[PBE0@PBE] As2BaGa2 (space group P21/c, no. 14), (0 1 0)-oriented surface, film thickness 10.1 Å: VBM depth below vacuum = 4.7 eV
[PBEsol] AsGaInSb (space group R3m, no. 160), (11-20)-oriented surface, film thickness 4.3 Å: VBM depth below vacuum = 5.0 eV
[PBEsol] AlGa2P3 (space group Imm2, no. 44), (1 0 0)-oriented surface, film thickness 3.9 Å: VBM depth below vacuum = 5.7 eV
[PBE] MoS4W (space group Cm, no. 8), 2D form, 1 ML: VBM depth below vacuum = 5.8 eV
[r2SCAN] AlAs5Ga4 (space group R3m, no. 160), (11-20)-oriented surface, film thickness 4.1 Å: VBM depth below vacuum = 5.6 eV
[PBEsol] AlAs2Ga2Sb (space group Imm2, no. 44), (1 0 0)-oriented surface, film thickness 8.4 Å: VBM depth below vacuum = 4.8 eV
[PBE+D3(BJ)] BrClNi (space group R3m, no. 160), 2D form, 1 ML (remark: doubtful): VBM depth below vacuum = 5.9 eV
[PBEsol] Ge4Se3Te, 2D form (remark: doubtful): VBM depth below vacuum = 4.3 eV
[PBEsol] CsLiS (space group P63/mmc, no. 194), (11-20)-oriented surface, film thickness 4.3 Å: VBM depth below vacuum = 3.4 eV
[rSCAN] rhombohedral GeSe, 2D form, 1 ML (remark: doubtful): VBM depth below vacuum = 6.4 eV [observed: GeSe (orthorhombic (GeS-type, Pnma)): ionisation energy = 5.47 eV (photoemission)]
[PBEsol] BN (space group P-6m2), sheet, 2 layers (remark: doubtful): VBM depth below vacuum = 5.9 eV
[revTPSS] Ga2AlAs3 (space group Imm2), (010) surface, 12.2 Å film: VBM depth below vacuum = 5.2 eV
[PBE] GeO4Sn (space group P-421m, no. 113), (1 0 0)-oriented surface, film thickness 4.6 Å: VBM depth below vacuum = 8.2 eV
[r2SCAN] zinc blende AlAs (space group F-43m, no. 216), (1 1 0)-oriented surface, film thickness 8.1 Å: VBM depth below vacuum = 5.7 eV [observed: AlAs (F-43m): ionisation energy = 6 eV]
[PBE+D3(BJ)] Ga2SeTe (space group Cm, no. 8), 2D form, 2-layer (remark: doubtful): VBM depth below vacuum = 4.7 eV
[LDA] zinc blende CdTe (space group F-43m, no. 216), (1 1 0)-oriented surface, film thickness 7.0 Å: VBM depth below vacuum = 5.4 eV [observed: ionisation energy = 5.8 eV ((110) face)]